Computed values

1. cubic Zr4N3H (Pm-3m): DFT-r2SCAN E_f -1.53 eV/atom
2. orthorhombic HfCu2O3 (Pmmn): r2SCAN+U+rVV10 E_f -2.02 eV/atom
3. Rh4PbBi3 (P-6m2): DFT-PBEsol E_f -0.14 eV/atom
4. orthorhombic Dy2SrO4 (Pnma): DFT-r2SCAN E_f -3.65 eV/atom
5. Au6Sn7Si3P12 (R3): r2SCAN+rVV10 E_f -0.10 eV/atom
6. monoclinic W2LaTlO8 (C2/c): r2SCAN+rVV10 E_f -2.62 eV/atom
7. hexagonal Pd3Na2B (P6/mmm): DFT (LDA) E_f -0.19 eV/atom
8. tetragonal Bi2Se2Cl7 (P4/n): r2SCAN+D4 E_f -0.94 eV/atom
9. tetragonal Ni4La5C4 (I-4m2): DFT-r2SCAN E_f -0.30 eV/atom
10. orthorhombic AgLi2PO4 (Pmn21): DFT-HSE06 E_f -2.05 eV/atom
11. CuCo2Te4 (Fd-3m): DFT-r2SCAN E_f -0.17 eV/atom
12. rhombohedral Sn2OsRu3TaY (R3m): DFT-r2SCAN E_f -0.40 eV/atom
13. trigonal SbB3N3 (P3): r2SCAN+rVV10 E_f -1.18 eV/atom
14. monoclinic VTlTeO6 (Cc): r2SCAN+U E_f -1.61 eV/atom
15. tetragonal OsNb4Ge3 (I4/mcm): DFT-r2SCAN E_f -0.38 eV/atom
16. trigonal AlFe2Ge2 (P3m1): r2SCAN+rVV10 E_f -0.01 eV/atom
17. monoclinic In11Co4Mn (P2/m): DFT-r2SCAN E_f -0.01 eV/atom
18. cubic Ir2La2O7 (Fd-3m): DFT-r2SCAN E_f -2.21 eV/atom
19. hexagonal SnMgCs2 (P63/mmc): r2SCAN+rVV10 E_f -0.20 eV/atom
20. diaspore-type GaO2H: DFT-r2SCAN E_f -1.71 eV/atom [experiment: formation enthalpy = -705.1 kJ/mol (powder, from solubility measurements and heat-capacity entropy)]
21. hexagonal BeZrB (P-6m2): DFT-r2SCAN E_f -0.63 eV/atom
22. triclinic Ba7SrCaSi12O15C6N20 (P1): PBE0 E_f -1.78 eV/atom
23. hexagonal Re2WN (P-6m2): DFT-PBEsol E_f -0.22 eV/atom
24. rhombohedral NbAs2Se2 (R-3m): rev-vdW-DF2 E_f -0.49 eV/atom